Simulation summary

We ran DFT-HSE06 on MnGe₂Se₄ (P2₁/m) and found that its calculated energy band gap is 1.02 eV.
When SrLaAlO4 (P212121) is calculated with DD-RSH-CAM with spin-orbit coupling, the calculated energy band gap is 7.39 eV.
When triclinic NbS₃ is calculated with DD-r2SCANH with spin-orbit coupling, the calculated energy band gap is 1.08 eV. As measured, it has a band gap of 1.0 eV (photoconduction edge).
We ran G0W0 with spin-orbit coupling on nordenskiöldine (CaSn(BO₃)₂) and found that its calculated energy band gap is 7.03 eV.
We ran r2SCANh on GaNb₃O₉ (Pmc2₁) and found that its calculated energy band gap is 3.92 eV.
When Mg₁₆Zn₁₆TeS₃₁ (Imm2) is calculated with r2SCANh, the calculated energy band gap is 3.60 eV.
When LiCrGeO₄ (Imma) is calculated with r2SCAN+U+rVV10, the calculated energy band gap is 3.16 eV.
When Mg₂AsN₃ (Cmc2₁) is calculated with DFT-HSE06, the calculated energy band gap is 4.16 eV.
When LiCaSb (Pnma) is calculated with DFT-HSE06, the calculated energy band gap is 1.21 eV.
We ran G0W0 with spin-orbit coupling on AgCd₂AlS₄ (Pmn2₁) and found that its calculated energy band gap is 2.91 eV.
When Th2S3 (C2/m) is calculated with r2SCAN+rVV10, the calculated energy band gap is 0.00 eV.
We ran DFT-HSE06 on Cu₂MgSiSe₂S₂ (Pmn2₁) and found that its calculated energy band gap is 2.42 eV.